Computed values

r2SCAN run on Rh3 Zn1 (P6₃/mmc) finished: density ρ = 11.38 g/cm3, nearest-neighbor distance averaged over all atoms = 2.667 Å, length of lattice vector a = 5.361 Å, lattice constant c = 4.388 Å, avg. NN distance at the Rh site (12 neighbors) = 2.684 Å
r2SCAN run on rock-salt CaO (Fm-3m), -0.8% uniaxial strain along [110] (remark: without LO-TO splitting) finished: maximum zone-center phonon frequency (no LO-TO splitting) = 292 1/cm; vs expt.: unstrained CaO (Fm-3m): highest zone-centre phonon = 295 cm⁻¹ (infrared dielectric response)
r2SCAN run on Be2 Cd2 Hg1 S5 (R3m) finished: average volume per atom = 20.8 Å3/atom
SevenNet-l3i5 (machine-learned potential) run on Au2 K1 P1 Se4 (I222) (remark: without LO-TO splitting) finished: maximum zone-center phonon frequency (no LO-TO splitting) = 346 1/cm
PBEsol run on Au1 Na1 S3 (C2/c) finished: average volume per atom = 22.9 Å3/atom
LDA run on Hf1 Sc2 Se4 (Cmmm) (remark: doubtful: it includes the strain energy of another functional's geometry) finished: E_form = -1.64 eV/atom
r2SCAN run on ZrSi2 (Cmcm) finished: average volume per atom = 16.8 Å3/atom; vs expt.: volume = 16.79 Å³/atom (diffraction)
PET-OMat-S (machine-learned potential) run on Mo4 Pt1 (R3̄m) finished: lowest Γ-point phonon frequency excluding acoustic modes (imaginary reported as negative) = 94.65 1/cm
r2SCAN run on ordered Ge₀.₇₅Sn₀.₂₅Te (I4̄2m), using the Cd₃SnTe₄ cell parameters (remark: without LO-TO splitting) finished: maximum zone-center phonon frequency (no LO-TO splitting) = 138 1/cm
r2SCAN run on In3P2Sb (I-4m2), at 3 GPa (remark: without LO-TO splitting) finished: maximum zone-center phonon frequency (no LO-TO splitting) = 322 1/cm; vs expt.: In3P2Sb (alloy, F-43m): highest zone-centre phonon = 295 cm⁻¹ (film, room-temperature Raman scattering)
r2SCAN run on SnGe (Cmcm), on the lattice of AlGe finished: DOS within ~0.2 eV of EF = 0.409 states/eV per atom, Fermi-surface average of vF = 12.17 10⁵ m/s, direction-averaged Drude plasma frequency = 9.701 eV, orientationally averaged ρλ figure of merit = 7.675 10⁻¹⁶ Ω m²
M06-SX run on Al1 N4 Sc2 Y1 (R3̄m), biaxial ε∥ = -1.6%, (101̄0) plane finished: calculated Eg = 1.35 eV